1. zinc-blende cadmium telluride, under biaxial strain of +1% in the (001) plane: LDA volume per atom 32.8 Å³ per atom; vs expt.: unstrained CdTe (F-43m): volume 34.01 Å³/atom (diffraction)
2. orthorhombic WVC₂ (space group #25): PBEsol volume per atom 9.7 Å³ per atom
3. cubic Li₂RhIn (space group #216): PBEsol K0 79 GPa
4. tetragonal ordered In₀.₇₅Ga₀.₂₅As (space group #115), using the In₃GaP₄ cell parameters: HSEsol theoretical Eg^dir 1.133 eV; vs expt.: unstrained In0.75Ga0.25As (alloy, F-43m): band gap 0.57 eV (13 K, photoluminescence)
5. MgPbS2 (space group P4/mmm): LDA (remark: doubtful: it includes the strain energy of another functional's geometry) mixing energy relative to PbS and MgS in the Fm3̄m structure 167.5 meV/atom
6. YPtSb (space group F-43m), at 2 GPa: HSE06@PBE theoretical E_gap 0.77 eV; vs expt.: YPtSb (F-43m) at ambient pressure: band gap 0.16 eV (high-temperature resistivity)
7. trigonal ordered AlAs₀.₇₅Sb₀.₂₅ (space group #156): PET-OMAD-S (machine-learned potential) volume per atom 24.3 Å³ per atom
8. NaCl-type scandium antimonide, at a pressure of 6 GPa: r2SCAN electron-phonon resistivity at 300 K 12.7 μΩ·cm
9. tetragonal ordered In₀.₂₅Ga₀.₇₅P (space group #115): GFN1-xTB (tight binding) volume per atom 23.1 Å³ per atom
10. tetragonal In₂GaN₃ (space group #139): PBE0 theoretical Eg^dir 2.635 eV
11. KNbS2 (space group P63/mmc): PBEsol volume per atom 19.5 Å³ per atom; vs expt.: volume 19.65 Å³/atom (diffraction)
12. trigonal GaBP₂ (space group #156), under biaxial strain of +3.6% in the (0001) plane: HSE06@PBE theoretical E_gap 1.33 eV